Computed values

trigonal Mg2H2O3 (P-3m1); r2SCAN+D3(BJ)-ATM; atomic volume: 8.4 Å³ per atom
zinc-blende InSb (F-43m), at p = 1 GPa; PET-OMAD-S+D3(BJ) (machine-learned potential); atomic volume: 32.6 Å³ per atom; vs experiment: InSb (F-43m) at ambient pressure: volume 34.12 Å³/atom (diffraction)
CdMg3STe3 (R3m); PBEsol (remark: without LO-TO splitting); highest optical phonon frequency at Γ: 300 cm-1
orthorhombic AuAs (Imma); OFR2; atomic volume: 20.0 Å³ per atom
trigonal CaAg2Se2 (P-3m1), in the CaAg2Te2 lattice; SCAN; calculated minimum direct band gap: 0.769 eV
orthorhombic SrLi2SiTe4 (I222); PET-OMat-S (machine-learned potential); atomic volume: 30.6 Å³ per atom
orthorhombic CdBe2S2Se (C222); PET-OMat-S+D3(BJ) (machine-learned potential); formation energy from the elements: -0.64 eV atom⁻¹
Rb2AuAgS2 (C2/m); mTASK; calculated electronic band gap: 2.98 eV
ScNi2In (Immm); SevenNet-0 (machine-learned potential); atomic volume: 15.5 Å³ per atom
orthorhombic Zr3NbCN3 (Amm2); HSE06 (remark: doubtful: it includes the strain energy of another functional's geometry); formation energy from the elements: -1.49 eV atom⁻¹
tetragonal BSi2Sb (I-42d); PBEsol; atomic volume: 18.2 Å³ per atom
ZrSn3SSe7 (P3m1); SCAN (remark: doubtful: it includes the strain energy of another functional's geometry); formation energy from the elements: -0.65 eV atom⁻¹
tetragonal Mg3RhAg2 (P4/mmm); PBEsol; c33: 99.19 GPa; c44: 62.12 GPa; ν_H: 0.287; polycrystalline P-wave velocity: 4.660 km s⁻¹; transverse acoustic velocity v_T in polycrystalline form: 2.545 km s⁻¹; Debye temperature from elastic constants: 331.0 K
monoclinic YSeO3F (P2_1/m), uniaxial ε_[100] = +1.5%, ε_⊥ = 0; HSE06; calculated minimum direct band gap: 5.671 eV
Y2SH4 (R-3m); r2SCAN; low-frequency dielectric constant: 16.1
scheelite-type PbMoO4, at p = 6 GPa; AM05; calculated minimum direct band gap: 2.414 eV